MgCdSSe in Pmm2 / PET-OMat-S (machine-learned potential) / volume: 26.4 Å³ per atom
rhombohedral Ti4C3N in #166, under biaxial strain of -3% in the (0001) plane / GFN1-xTB (tight binding) / volume: 9.3 Å³ per atom
4H-silicon carbide, -2% uniaxial deformation along [11-20] / GGA-PBEsol / volume: 10.2 Å³ per atom [measured: unstrained SiC (R3m): volume = 10.35 Å³/atom (diffraction)]
Al4MgZnO8 in F-43m / GGA-PBE / volume: 9.7 Å³ per atom
cubic intermetallic VAg3 in #221 / GGA-PBE / volume: 17.6 Å³ per atom
zinc blende cadmium telluride, -1.2% uniaxial deformation along [110] / GGA-PBE / volume: 35.7 Å³ per atom [measured: unstrained CdTe (F-43m): volume = 34.01 Å³/atom (diffraction)]
monoclinic ordered Hf0.5Zr0.5TaTe4 in #10, -1.2% uniaxial deformation along [010] / PBE+D3(BJ) / volume: 26.5 Å³ per atom
tetragonal Sr2CaTi2O7 (strontium calcium titanium oxide) in #107, under biaxial strain of +0.75% in the (100) plane / GGA-PBE / volume: 13.0 Å³ per atom
tetragonal CaCdHg6S8 (calcium cadmium mercury sulfide) in #111, at a pressure of 4 GPa / SevenNet-0 (machine-learned potential) / volume: 25.6 Å³ per atom
SnGeTi2O8 in P3 / r²SCAN / volume: 22.7 Å³ per atom
Heusler TiFe2Sn in Fm-3m, -1.5% biaxial strain in the (001) plane / PET-OMAD-S (machine-learned potential) / volume: 13.0 Å³ per atom [measured: unstrained TiFe2Sn (Fm-3m): volume = 14.01 Å³/atom (diffraction)]
β-gallium selenide, under biaxial strain of +1.2% in the (0001) plane / PBE+D3(BJ) / volume: 25.1 Å³ per atom [measured: unstrained GaSe (P63/mmc): volume = 24.24 Å³/atom (diffraction)]
Sn4S5Se3 in Cm / GGA-PBEsol / volume: 24.3 Å³ per atom
tetragonal Sr2TiN2Br2 in #139, +1.6% uniaxial deformation along [001] / PET-OMAD-S (machine-learned potential) / volume: 19.9 Å³ per atom
NaCrP2S7 in C2 / PET-OMat-S (machine-learned potential) / volume: 25.5 Å³ per atom
monoclinic ordered PbMgS1.75Se0.25 in #8 / GGA-PBEsol / volume: 26.9 Å³ per atom